- triclinic Ga₂TeSe₂ (P1, no. 1): r2SCAN meta-GGA longest Se–X distance (X = first-shell neighbor) 2.484 Å
- trigonal Sr₂CN₂H₂ (P-3m1, no. 164): rMGGAC harmonic average of the effective mass of holes over crystal directions 1.389 m₀
- hexagonal CuNiSr₂P₂ (P-6m2, no. 187): MS0 V/N 20.4 A^3/atom
- monoclinic Y₆GeTe₃Se₂ (C2/m, no. 12): DFT (PBEsol) Debye temperature from elastic constants 289.5 K
- tetragonal BiGaPt₂Zr₂ (I-42d, no. 122), +2% isotropic strain within the (110) plane: DFT (PBEsol) effective mass of electrons 0.79 m₀
- orthorhombic PdK₂Se₂ (Cmc2₁, no. 36): revTPSS (remark: doubtful) harmonic average of the effective mass of holes over crystal directions 1.532 m₀
- orthorhombic CH₂ClI (Pna2₁, no. 33), at a pressure of 2 GPa: rVV10 lowest optical phonon frequency at Γ (imaginary shown as negative) 19.18 1/cm
- monoclinic ZrHfB (C2/m, no. 12): optB88-vdW density of electronic states g(E) within roughly 0.4 eV on either side of the Fermi level 0.614 states/eV per atom
- orthorhombic VMg₂Sb₃ (Cmcm, no. 63): r2SCAN meta-GGA (remark: doubtful: a missing or small moment may come from starting with too little spin, or none) density of electronic states g(E) within roughly 0.4 eV on either side of the Fermi level 0.497 states/eV per atom
- MgAlInPbO6 (R3): HSE06 hybrid DFT V/N 11.3 A^3/atom
- rhombohedral Al₅Ti₂ (R-3m, no. 166): EAM (force field) (remark: without LO-TO splitting) highest optical phonon frequency at Γ 287 1/cm
- orthorhombic Au₃AgNb₆ (Amm2, no. 38): DFT (PBEsol) Debye temperature from elastic constants 304.2 K
- chalcopyrite CdSiP₂, uniaxially strained by -1.6% along [110]: r2SCAN meta-GGA V/N 21.1 A^3/atom
- orthorhombic Nb₃SiC (Cmcm, no. 63): DFT (PBEsol) V/N 14.1 A^3/atom
- URhAl (P-62m), +1.5% uniaxial strain along [0001]: r2SCAN meta-GGA computed bandgap 0.00 eV; vs experiment: unstrained URhAl (P-62m): band gap = 0 eV (a metal, no gap)
- SrCaSb4O8 (Cm): rev-vdW-DF2 effective mass of electrons 0.84 m₀